Calculations on AlB₂MnV (space group C2/m) with r²SCAN yield a DOS near E_F (about ±0.4 eV) of 0.482 states/eV per atom and a ΔE_mix vs. Cmmm Mn₂AlB₂ and Cmmm V₂AlB₂ of 7.682 meV per atom. With optB88-vdW, we obtain for the (010) surface of YScInN3 (space group Imm2) (7.0 Å film) (remark: doubtful: it includes the strain energy of another functional's geometry) a γ_surf of 1.17 J/m^2. With HSE06, we obtain for BaS₄Sr₃ (space group Pm3̄m) (remark: doubtful: it includes the strain energy of another functional's geometry) a ΔE_mix vs. Fm3̄m SrS and Fm3̄m BaS of 32.26 meV per atom. With MACE-MPA-0 (machine-learned potential), we obtain for InNaSe₂ (space group R3̄m) an E_f of -0.82 eV per atom. Calculations on the (0 1 0) surface plane of COSSi₂ (space group Cc) (thickness t = 12.3 Å) with PBEsol yield a γ_surf of 1.09 J/m^2. Calculations on the (0 0 1) surface plane of FeMoSi₂ (space group P2₁) (thickness t = 9.4 Å) with PBEsol yield a γ_surf of 2.68 J/m^2. With PBE, we obtain for the (112̄0) surface plane of delafossite CuO₂Y (space group R3̄m) (thickness t = 3.5 Å) an ionization potential (IP) of 4.90 eV. With r2SCAN+D3(BJ)-ATM, we obtain for In2Ga2AlAs5 (space group R3m) (remark: doubtful: it includes the strain energy of another functional's geometry) an E_f of -0.42 eV per atom. With PBE, we obtain for a nanosheet of PbTe₃Ti (space group R3m) (2 layers thick) (remark: doubtful) a work function φ of 4.28 eV. Calculations on a (100) surface slab of Ba₂O₃Pd (roughly 10 Å in thickness, outermost Ba sites occupied by Ca) with PBE yield a mean NN distance of 2.191 Å, a distance between the outermost atomic planes of 7.691 Å and a first-neighbor distance from a substitutional site to the film's host atoms of 2.144 Å. With r2SCAN+rVV10, we obtain for Ti incorporated on the Ni sublattice (Ti_Ni) (site 5 of 8) in GeNi₈Si₃ (space group Pm) (on 1 of 16 sublattice sites) a DOS near E_F (about ±0.4 eV) of 0.510 states/eV per atom. Calculations on the (112̄0) surface plane of Al₃As₃GaP (space group R3m) (thickness t = 4.0 Å) with PBE yield an ionization potential (IP) of 5.63 eV. With HSE06+D3(BJ), we obtain for a nanosheet of GeP (germanium phosphide) a theoretical largest spacing between adjacent energy levels near the Fermi level of 2.441 eV and a theoretical HOMO-LUMO gap of 2.441 eV. With PBE, we obtain for a nanosheet of Ge₄H (fluorine replacing the outermost hydrogen) a theoretical direct band gap of 0.241 eV. Calculations on BiLiMg (space group F4̄3m) with PET-OMat-S (machine-learned potential) yield a volume per atom of 23.5 Å3/atom. Calculations on W3MoO12 (space group P4mm) with PBEsol yield a theoretical HOMO-LUMO gap of 0.153 eV. Calculations on Al incorporated on the Si sublattice (Al_Si) in β-silicon nitride (5.56% Al doping) with PBEsol (remark: doubtful: the moment doesn't fit the electron count, so bands are partly filled on this k-mesh) yield a M_tot per cell of 0.703 μB and a maximum local spin moment of 0.110 μB. With PBE, we obtain for Ti incorporated on the Ta sublattice (Ti_Ta) in Co₆NbTa (space group P4/mmm) (on 1 of 4 sublattice sites) a DOS near E_F (about ±0.4 eV) of 1.129 states/eV per atom. Calculations on Nb substituting for Ti in Hf3TiN4 (space group Pm-3m) (1 in 4) with PBE (remark: doubtful: it includes the strain energy of another functional's geometry) yield an energy of substitution of 1.31 eV. With PBE, we obtain for N₄Sc₃Ti (space group Pm3̄m) a unit-cell parameter a of 4.443 Å. With MACE-MPA-0 (machine-learned potential), we obtain for the (1 1 0) surface plane of CsCl-type TaW (thickness t = 11.5 Å) a γ_surf of 2.96 J/m^2. Calculations on Mo₂N₆NbZr₃ (space group Cm) with PBEsol yield a volume per atom of 11.2 Å3/atom. With optB86b-vdW, we obtain for GaIn₂SeTe₂ (space group P3m1) a DOS near E_F (about ±0.4 eV) of 0.393 states/eV per atom. With LDA, we obtain for As incorporated on the P sublattice (As_P) (site 4 of 5) in AlGa₄P₅ (space group Cm) (on 1 of 15 sublattice sites) a unit-cell parameter a of 6.638 Å, a lattice parameter b of 3.833 Å, a cell length c of 15.79 Å, an average of the 4 shortest interatomic distances from the doping site of 2.409 Å and a volumetric strain based on volume per atom of 0.778 %. Calculations on the (112̄0) surface plane of C₂NbV (space group P6̄m2) (thickness t = 4.5 Å) with PBEsol yield a work function φ of 4.02 eV. With PBE+D3(BJ), we obtain for C incorporated on the N sublattice (C_N) in Al₃NO₃ (space group R3̄m) (on 1 of 4 sublattice sites) a maximum local spin moment of 0.734 μB. Calculations on Th2Cu (space group I4/mcm) with SevenNet-0 (machine-learned potential) yield a volume per atom of 25.6 Å3/atom. Measurements on it find a volume of 26.00 Å³/atom (diffraction). With PBE, we obtain for a neutral vacant Al site (Va_Al) in alpha-sodium aluminate (28-atom supercell, +1.2% in-plane biaxial strain, (0001)-oriented in the ordered crystal's frame) an average nearest-neighbor outward relaxation at the defect site of 0.185 Å and a largest displacement of a host atom of 0.200 Å. Calculations on CGe₃Si₃Sn (space group Pm) with MACE-MPA-0 (machine-learned potential) yield an E_f of 0.26 eV per atom. Calculations on CdPb₃SSe₃ (space group R3m) with WC yield a theoretical largest spacing between adjacent energy levels near the Fermi level of 0.416 eV and a theoretical HOMO-LUMO gap of 0.416 eV. Calculations on AgAl₂Co (space group P4/mmm) with PET-OMat-S (machine-learned potential) yield a compression modulus of 116 GPa. Calculations on GeN₈SiZn₄Zr₂ (space group P1) with r²SCAN (remark: doubtful) yield a hole conductivity effective mass (directional harmonic mean) of 2.884 m0.